r2SCAN, harmonic run on rhombohedral RbBa2La18Cu32Au6 (R-3m) finished: minimum optical phonon frequency at q = 0 (r2SCAN, imaginary given as negative) = 4 1/cm, frequency of the top phonon branch at Γ at the r2SCAN level, ignoring LO-TO splitting = 195 1/cm, r2SCAN minimum phonon frequency ω_min over cell-doubling modes (< 0 if imaginary) = 1 1/cm, largest imaginary phonon frequency (r2SCAN, given as negative, 0 if none) = 0 1/cm, maximum phonon frequency (r2SCAN) = 205 1/cm, phonon DOS centroid (r2SCAN) = 104 1/cm
harmonic phonons (r2SCAN, with PBEsol+U's Born charges) run on rhombohedral CuAl3O6 (R-3) finished: minimum optical phonon frequency at q = 0 (r2SCAN, imaginary given as negative) = 189 1/cm, frequency of the top phonon branch at Γ at the r2SCAN level, ignoring LO-TO splitting = 783 1/cm, r2SCAN minimum phonon frequency ω_min over cell-doubling modes (< 0 if imaginary) = 96 1/cm, largest imaginary phonon frequency (r2SCAN, given as negative, 0 if none) = 0 1/cm, maximum phonon frequency (r2SCAN) = 821 1/cm, phonon DOS centroid (r2SCAN) = 465 1/cm
r2SCAN, harmonic run on hexagonal Hf5As4 (P63/mcm) finished: minimum optical phonon frequency at q = 0 (r2SCAN, imaginary given as negative) = 64 1/cm, frequency of the top phonon branch at Γ at the r2SCAN level, ignoring LO-TO splitting = 268 1/cm, r2SCAN minimum phonon frequency ω_min over cell-doubling modes (< 0 if imaginary) = 27 1/cm, largest imaginary phonon frequency (r2SCAN, given as negative, 0 if none) = 0 1/cm, maximum phonon frequency (r2SCAN) = 268 1/cm, phonon DOS centroid (r2SCAN) = 139 1/cm
r2SCAN+rVV10, harmonic run on tetragonal CuBe2GaTe4 (I-42m) finished: minimum optical phonon frequency at q = 0 (r2SCAN, imaginary given as negative) = 77 1/cm, frequency of the top phonon branch at Γ at the r2SCAN level, ignoring LO-TO splitting = 469 1/cm, r2SCAN minimum phonon frequency ω_min over cell-doubling modes (< 0 if imaginary) = 51 1/cm, largest imaginary phonon frequency (r2SCAN, given as negative, 0 if none) = 0 1/cm, maximum phonon frequency (r2SCAN) = 483 1/cm, phonon DOS centroid (r2SCAN) = 203 1/cm
r2SCAN, harmonic run on hexagonal V2Mo4N7 (P63mc) finished: minimum optical phonon frequency at q = 0 (r2SCAN, imaginary given as negative) = 51 1/cm, frequency of the top phonon branch at Γ at the r2SCAN level, ignoring LO-TO splitting = 1137 1/cm, r2SCAN minimum phonon frequency ω_min over cell-doubling modes (< 0 if imaginary) = 26 1/cm, largest imaginary phonon frequency (r2SCAN, given as negative, 0 if none) = 0 1/cm, maximum phonon frequency (r2SCAN) = 1137 1/cm, phonon DOS centroid (r2SCAN) = 441 1/cm
r2SCAN+rVV10, harmonic run on hexagonal Lu2ZnSe4 (P63mc) finished: minimum optical phonon frequency at q = 0 (r2SCAN, imaginary given as negative) = 38 1/cm, frequency of the top phonon branch at Γ at the r2SCAN level, ignoring LO-TO splitting = 255 1/cm, r2SCAN minimum phonon frequency ω_min over cell-doubling modes (< 0 if imaginary) = 24 1/cm, largest imaginary phonon frequency (r2SCAN, given as negative, 0 if none) = 0 1/cm, maximum phonon frequency (r2SCAN) = 257 1/cm, phonon DOS centroid (r2SCAN) = 133 1/cm
r2SCAN, harmonic run on NaBa2Sr2SiS4 (I-4) finished: minimum optical phonon frequency at q = 0 (r2SCAN, imaginary given as negative) = 54 1/cm, frequency of the top phonon branch at Γ at the r2SCAN level, ignoring LO-TO splitting = 478 1/cm, r2SCAN minimum phonon frequency ω_min over cell-doubling modes (< 0 if imaginary) = 42 1/cm, largest imaginary phonon frequency (r2SCAN, given as negative, 0 if none) = 0 1/cm, maximum phonon frequency (r2SCAN) = 478 1/cm, phonon DOS centroid (r2SCAN) = 155 1/cm
r2SCAN, harmonic run on ZrSb2 (I4/mcm) finished: minimum optical phonon frequency at q = 0 (r2SCAN, imaginary given as negative) = 53 1/cm, frequency of the top phonon branch at Γ at the r2SCAN level, ignoring LO-TO splitting = 246 1/cm, r2SCAN minimum phonon frequency ω_min over cell-doubling modes (< 0 if imaginary) = 60 1/cm, largest imaginary phonon frequency (r2SCAN, given as negative, 0 if none) = 0 1/cm, maximum phonon frequency (r2SCAN) = 246 1/cm, phonon DOS centroid (r2SCAN) = 135 1/cm
r2SCAN, harmonic run on rhombohedral Y3Hf2N5 (R-3m) finished: minimum optical phonon frequency at q = 0 (r2SCAN, imaginary given as negative) = 76 1/cm, frequency of the top phonon branch at Γ at the r2SCAN level, ignoring LO-TO splitting = 544 1/cm, r2SCAN minimum phonon frequency ω_min over cell-doubling modes (< 0 if imaginary) = 47 1/cm, largest imaginary phonon frequency (r2SCAN, given as negative, 0 if none) = 0 1/cm, maximum phonon frequency (r2SCAN) = 569 1/cm, phonon DOS centroid (r2SCAN) = 319 1/cm
r2SCAN, harmonic run on hexagonal MgWN2 (P63/mmc) finished: minimum optical phonon frequency at q = 0 (r2SCAN, imaginary given as negative) = 93 1/cm, frequency of the top phonon branch at Γ at the r2SCAN level, ignoring LO-TO splitting = 807 1/cm, r2SCAN minimum phonon frequency ω_min over cell-doubling modes (< 0 if imaginary) = 63 1/cm, largest imaginary phonon frequency (r2SCAN, given as negative, 0 if none) = 0 1/cm, maximum phonon frequency (r2SCAN) = 807 1/cm, phonon DOS centroid (r2SCAN) = 445 1/cm
r2SCAN, harmonic run on tetragonal Ti2GeO6 (I41/amd) finished: minimum optical phonon frequency at q = 0 (r2SCAN, imaginary given as negative) = 40 1/cm, frequency of the top phonon branch at Γ at the r2SCAN level, ignoring LO-TO splitting = 743 1/cm, r2SCAN minimum phonon frequency ω_min over cell-doubling modes (< 0 if imaginary) = 5 1/cm, largest imaginary phonon frequency (r2SCAN, given as negative, 0 if none) = 0 1/cm, maximum phonon frequency (r2SCAN) = 853 1/cm, phonon DOS centroid (r2SCAN) = 411 1/cm
r2SCAN, harmonic run on orthorhombic KNaB2Te2O10 (Pna21) finished: minimum optical phonon frequency at q = 0 (r2SCAN, imaginary given as negative) = 41 1/cm, frequency of the top phonon branch at Γ at the r2SCAN level, ignoring LO-TO splitting = 1060 1/cm, r2SCAN minimum phonon frequency ω_min over cell-doubling modes (< 0 if imaginary) = 49 1/cm, largest imaginary phonon frequency (r2SCAN, given as negative, 0 if none) = 0 1/cm, maximum phonon frequency (r2SCAN) = 1068 1/cm, phonon DOS centroid (r2SCAN) = 466 1/cm
r2SCAN, harmonic run on orthorhombic La2Rh (Pnnm) finished: minimum optical phonon frequency at q = 0 (r2SCAN, imaginary given as negative) = 22 1/cm, frequency of the top phonon branch at Γ at the r2SCAN level, ignoring LO-TO splitting = 154 1/cm, r2SCAN minimum phonon frequency ω_min over cell-doubling modes (< 0 if imaginary) = 26 1/cm, largest imaginary phonon frequency (r2SCAN, given as negative, 0 if none) = 0 1/cm, maximum phonon frequency (r2SCAN) = 154 1/cm, phonon DOS centroid (r2SCAN) = 80 1/cm
r2SCAN, harmonic run on trigonal BaAl2O4 (P-31m) finished: minimum optical phonon frequency at q = 0 (r2SCAN, imaginary given as negative) = 73 1/cm, frequency of the top phonon branch at Γ at the r2SCAN level, ignoring LO-TO splitting = 949 1/cm, r2SCAN minimum phonon frequency ω_min over cell-doubling modes (< 0 if imaginary) = 46 1/cm, largest imaginary phonon frequency (r2SCAN, given as negative, 0 if none) = 0 1/cm, maximum phonon frequency (r2SCAN) = 1004 1/cm, phonon DOS centroid (r2SCAN) = 415 1/cm
r2SCAN, harmonic run on Si5O(AsO4)6 (R-3) finished: minimum optical phonon frequency at q = 0 (r2SCAN, imaginary given as negative) = 92 1/cm, frequency of the top phonon branch at Γ at the r2SCAN level, ignoring LO-TO splitting = 1176 1/cm, r2SCAN minimum phonon frequency ω_min over cell-doubling modes (< 0 if imaginary) = 55 1/cm, largest imaginary phonon frequency (r2SCAN, given as negative, 0 if none) = 0 1/cm, maximum phonon frequency (r2SCAN) = 1197 1/cm, phonon DOS centroid (r2SCAN) = 495 1/cm
r2SCAN, harmonic run on trigonal Li8Hf3TiN8 (P3m1) finished: minimum optical phonon frequency at q = 0 (r2SCAN, imaginary given as negative) = -62 1/cm, frequency of the top phonon branch at Γ at the r2SCAN level, ignoring LO-TO splitting = 692 1/cm, r2SCAN minimum phonon frequency ω_min over cell-doubling modes (< 0 if imaginary) = -87 1/cm, largest imaginary phonon frequency (r2SCAN, given as negative, 0 if none) = -87 1/cm, maximum phonon frequency (r2SCAN) = 717 1/cm
r2SCAN, harmonic run on rhombohedral Ca3Pt2 (R-3) finished: minimum optical phonon frequency at q = 0 (r2SCAN, imaginary given as negative) = 53 1/cm, frequency of the top phonon branch at Γ at the r2SCAN level, ignoring LO-TO splitting = 231 1/cm, r2SCAN minimum phonon frequency ω_min over cell-doubling modes (< 0 if imaginary) = 36 1/cm, largest imaginary phonon frequency (r2SCAN, given as negative, 0 if none) = 0 1/cm, maximum phonon frequency (r2SCAN) = 235 1/cm, phonon DOS centroid (r2SCAN) = 127 1/cm
r2SCAN+rVV10, harmonic run on KS9 (P21) finished: minimum optical phonon frequency at q = 0 (r2SCAN, imaginary given as negative) = 7 1/cm, frequency of the top phonon branch at Γ at the r2SCAN level, ignoring LO-TO splitting = 502 1/cm, r2SCAN minimum phonon frequency ω_min over cell-doubling modes (< 0 if imaginary) = -5 1/cm, maximum phonon frequency (r2SCAN) = 503 1/cm
r2SCAN, harmonic run on cubic Co2HfGe (Fm-3m) finished: minimum optical phonon frequency at q = 0 (r2SCAN, imaginary given as negative) = 182 1/cm, frequency of the top phonon branch at Γ at the r2SCAN level, ignoring LO-TO splitting = 213 1/cm, r2SCAN minimum phonon frequency ω_min over cell-doubling modes (< 0 if imaginary) = 95 1/cm, largest imaginary phonon frequency (r2SCAN, given as negative, 0 if none) = 0 1/cm, maximum phonon frequency (r2SCAN) = 231 1/cm, phonon DOS centroid (r2SCAN) = 175 1/cm
r2SCAN, harmonic run on rhombohedral Ag3SiO4 (R3c) finished: minimum optical phonon frequency at q = 0 (r2SCAN, imaginary given as negative) = 38 1/cm, frequency of the top phonon branch at Γ at the r2SCAN level, ignoring LO-TO splitting = 862 1/cm, r2SCAN minimum phonon frequency ω_min over cell-doubling modes (< 0 if imaginary) = 32 1/cm, largest imaginary phonon frequency (r2SCAN, given as negative, 0 if none) = 0 1/cm, maximum phonon frequency (r2SCAN) = 862 1/cm, phonon DOS centroid (r2SCAN) = 313 1/cm
r2SCAN, harmonic run on NiAs-type BeSe finished: minimum optical phonon frequency at q = 0 (r2SCAN, imaginary given as negative) = -227 1/cm, frequency of the top phonon branch at Γ at the r2SCAN level, ignoring LO-TO splitting = 514 1/cm, r2SCAN minimum phonon frequency ω_min over cell-doubling modes (< 0 if imaginary) = -190 1/cm, largest imaginary phonon frequency (r2SCAN, given as negative, 0 if none) = -227 1/cm, maximum phonon frequency (r2SCAN) = 514 1/cm [lab value: BeSe (F-43m): highest zone-centre phonon = 501 cm⁻¹ (film, Raman scattering)]
r2SCAN, harmonic run on rhombohedral Al3O3(PO4) (R3m) finished: minimum optical phonon frequency at q = 0 (r2SCAN, imaginary given as negative) = 85 1/cm, frequency of the top phonon branch at Γ at the r2SCAN level, ignoring LO-TO splitting = 1193 1/cm, r2SCAN minimum phonon frequency ω_min over cell-doubling modes (< 0 if imaginary) = 99 1/cm, largest imaginary phonon frequency (r2SCAN, given as negative, 0 if none) = 0 1/cm, maximum phonon frequency (r2SCAN) = 1275 1/cm, phonon DOS centroid (r2SCAN) = 526 1/cm
r2SCAN+rVV10, harmonic run on TaS3 (P21/m) finished: minimum optical phonon frequency at q = 0 (r2SCAN, imaginary given as negative) = 65 1/cm, frequency of the top phonon branch at Γ at the r2SCAN level, ignoring LO-TO splitting = 398 1/cm, r2SCAN minimum phonon frequency ω_min over cell-doubling modes (< 0 if imaginary) = 18 1/cm, largest imaginary phonon frequency (r2SCAN, given as negative, 0 if none) = 0 1/cm, maximum phonon frequency (r2SCAN) = 399 1/cm, phonon DOS centroid (r2SCAN) = 241 1/cm
r2SCAN, harmonic run on tetragonal La4Bi2MgO4 (I4/mmm) finished: minimum optical phonon frequency at q = 0 (r2SCAN, imaginary given as negative) = 32 1/cm, frequency of the top phonon branch at Γ at the r2SCAN level, ignoring LO-TO splitting = 495 1/cm, r2SCAN minimum phonon frequency ω_min over cell-doubling modes (< 0 if imaginary) = -31 1/cm, largest imaginary phonon frequency (r2SCAN, given as negative, 0 if none) = -31 1/cm, maximum phonon frequency (r2SCAN) = 523 1/cm
r2SCAN, harmonic run on monoclinic Cd11Zn4AlPTe15 (Cm), element: P finished: minimum optical phonon frequency at q = 0 (r2SCAN, imaginary given as negative) = 34 1/cm, frequency of the top phonon branch at Γ at the r2SCAN level, ignoring LO-TO splitting = 340 1/cm, r2SCAN minimum phonon frequency ω_min over cell-doubling modes (< 0 if imaginary) = 30 1/cm, largest imaginary phonon frequency (r2SCAN, given as negative, 0 if none) = 0 1/cm, maximum phonon frequency (r2SCAN) = 342 1/cm, phonon DOS centroid (r2SCAN) = 116 1/cm
r2SCAN, harmonic run on monoclinic B7AsO12 (P21/c) finished: minimum optical phonon frequency at q = 0 (r2SCAN, imaginary given as negative) = 27 1/cm, frequency of the top phonon branch at Γ at the r2SCAN level, ignoring LO-TO splitting = 1560 1/cm, r2SCAN minimum phonon frequency ω_min over cell-doubling modes (< 0 if imaginary) = 13 1/cm, largest imaginary phonon frequency (r2SCAN, given as negative, 0 if none) = 0 1/cm, maximum phonon frequency (r2SCAN) = 1560 1/cm, phonon DOS centroid (r2SCAN) = 671 1/cm
r2SCAN, harmonic run on tetragonal Mg2Zr3N5 (I4/mmm) finished: minimum optical phonon frequency at q = 0 (r2SCAN, imaginary given as negative) = 120 1/cm, frequency of the top phonon branch at Γ at the r2SCAN level, ignoring LO-TO splitting = 671 1/cm, r2SCAN minimum phonon frequency ω_min over cell-doubling modes (< 0 if imaginary) = 73 1/cm, largest imaginary phonon frequency (r2SCAN, given as negative, 0 if none) = 0 1/cm, maximum phonon frequency (r2SCAN) = 690 1/cm, phonon DOS centroid (r2SCAN) = 361 1/cm
r2SCAN, harmonic run on hexagonal Ca3MnN3 (P63/m) finished: minimum optical phonon frequency at q = 0 (r2SCAN, imaginary given as negative) = 137 1/cm, frequency of the top phonon branch at Γ at the r2SCAN level, ignoring LO-TO splitting = 721 1/cm, r2SCAN minimum phonon frequency ω_min over cell-doubling modes (< 0 if imaginary) = 69 1/cm, largest imaginary phonon frequency (r2SCAN, given as negative, 0 if none) = 0 1/cm, maximum phonon frequency (r2SCAN) = 770 1/cm, phonon DOS centroid (r2SCAN) = 315 1/cm
r2SCAN+rVV10, harmonic run on monoclinic CsNa2CuAg2Sb2 (C2/m) finished: minimum optical phonon frequency at q = 0 (r2SCAN, imaginary given as negative) = 46 1/cm, frequency of the top phonon branch at Γ at the r2SCAN level, ignoring LO-TO splitting = 241 1/cm, r2SCAN minimum phonon frequency ω_min over cell-doubling modes (< 0 if imaginary) = 22 1/cm, largest imaginary phonon frequency (r2SCAN, given as negative, 0 if none) = 0 1/cm, maximum phonon frequency (r2SCAN) = 245 1/cm, phonon DOS centroid (r2SCAN) = 104 1/cm
r2SCAN, harmonic run on cubic LiZr2Zn3 (P4332) finished: minimum optical phonon frequency at q = 0 (r2SCAN, imaginary given as negative) = 110 1/cm, frequency of the top phonon branch at Γ at the r2SCAN level, ignoring LO-TO splitting = 449 1/cm, r2SCAN minimum phonon frequency ω_min over cell-doubling modes (< 0 if imaginary) = 65 1/cm, largest imaginary phonon frequency (r2SCAN, given as negative, 0 if none) = 0 1/cm, maximum phonon frequency (r2SCAN) = 449 1/cm, phonon DOS centroid (r2SCAN) = 183 1/cm
r2SCAN, harmonic run on hexagonal LaNiZn (P-62m) finished: minimum optical phonon frequency at q = 0 (r2SCAN, imaginary given as negative) = 56 1/cm, frequency of the top phonon branch at Γ at the r2SCAN level, ignoring LO-TO splitting = 194 1/cm, r2SCAN minimum phonon frequency ω_min over cell-doubling modes (< 0 if imaginary) = 35 1/cm, largest imaginary phonon frequency (r2SCAN, given as negative, 0 if none) = 0 1/cm, maximum phonon frequency (r2SCAN) = 202 1/cm, phonon DOS centroid (r2SCAN) = 105 1/cm
r2SCAN, harmonic run on cubic ZnGa26N27 (F-43m), element: N finished: minimum optical phonon frequency at q = 0 (r2SCAN, imaginary given as negative) = 122 1/cm, frequency of the top phonon branch at Γ at the r2SCAN level, ignoring LO-TO splitting = 702 1/cm, r2SCAN minimum phonon frequency ω_min over cell-doubling modes (< 0 if imaginary) = 74 1/cm, largest imaginary phonon frequency (r2SCAN, given as negative, 0 if none) = 0 1/cm, maximum phonon frequency (r2SCAN) = 706 1/cm, phonon DOS centroid (r2SCAN) = 415 1/cm